Simulation summary

Ca4AlCo3O10 in Cm; HSEsol; calculated band gap 0.0 eV
Au2CrInO4 in C2/m; optB86b-vdW+U (remark: not the ground state); calculated band gap 0.2 eV
Al3TiRh4 in P4/mmm; PBEsol+DMFT; calculated band gap 0.0 eV
ordered K0.5Rb0.5BrF in I4mm; LDA; calculated band gap 1.8 eV
Ti3W5 in Cmmm; r²SCAN; calculated band gap 0.0 eV
TaCu2Al3 in P4mm; WC; calculated band gap 0.0 eV
ordered Rb0.5Cs0.25K0.25AgS in C2/m; HSE; calculated band gap 1.3 eV
Ba2CuO4 in I4/mmm; WC; calculated band gap 0.0 eV
TaZr3CN3 in Pmm2; HSE03; calculated band gap 0.0 eV
ordered WZrS3.5Se0.5 in P3m1, on the lattice of W2Mo2S7Se; HISS+SOC; calculated band gap 0.0 eV
CaS3 in Aea2, -2.25% biaxial strain in the (001) plane; vdW-DF2; calculated band gap 0.9 eV
ordered Sc3Al0.5Ga0.5Si2 in C2/m, -1.6% biaxial strain in the (001) plane; LDA; calculated band gap 0.0 eV
RhZnCu4 in F-43m, on the lattice of RhAuCu4; optB86b-vdW; calculated band gap 0.0 eV
ordered In0.6Al0.4Sb0.6As0.4 in R3m, at 1.5 GPa; GGA-PBEsol; calculated band gap 0.0 eV
ZnRh2O4 spinel; GGA-PBEsol; calculated band gap 0.9 eV [expt.: band gap = 2.1 eV (normal spinel, approximate value, ligand-field gap)]
LiHfSe2 in P-3m1; HSE; calculated band gap 0.0 eV
rutile GeO2 in P42/mnm, -1% uniaxial strain along [001]; QSGW; calculated band gap 5.4 eV [expt.: unstrained GeO2 (rutile, P42/mnm): band gap = 4.68 eV (10 K, optical absorption)]
Sr8RuIr3 in Pm-3m, +1% uniaxial strain along [111]; HSE; calculated band gap 0.0 eV
Ta2Cu in P21/m; LDA; calculated band gap 0.0 eV
ordered In1.5Al0.5O3 in P-6m2, +0.8% uniaxial strain along [11-20]; GW (G0W0@HSE06); calculated band gap 3.3 eV
AgCuCdGeS4 in I-4; HSE; calculated band gap 1.6 eV
Ca2Mg2AsS2Cl in Imm2, on the lattice of Ca2Mg2AsSe2Cl; HSE03; calculated band gap 2.1 eV
CdI2-type MnO2; HSE; calculated band gap 3.4 eV [expt.: MnO2 (β): band gap = 0.26 eV (thermal gap from intrinsic conduction, intrinsic conductivity vs temperature)]
Si2GeC in C2/m; GFN1-xTB (tight binding); calculated band gap 0.0 eV
Hg3Te2Cl2 in I213; GGA-PBEsol; calculated band gap 1.9 eV [expt.: band gap = 2.6 eV]
Al5As3Bi2 in R3m; HSE; calculated band gap 0.5 eV
HfSnSe2Te2 in P-3m1; r²SCAN-L; calculated band gap 0.0 eV
HgZnSe2 in R3m; r²SCAN0; calculated band gap 1.5 eV
anatase TiO2 in I41/amd; LDA; calculated band gap 2.1 eV [expt.: band gap = 3.2 eV (anatase, bulk value)]
SnZnO2 in P63mc; GW (G0W0@HSE06); calculated band gap 1.8 eV
Hf2CN in Pnnm; LDA; calculated band gap 0.0 eV
HfAlC2 in P4/mmm, +2.4% uniaxial strain along [001], other dimensions held; HSE; calculated band gap 0.0 eV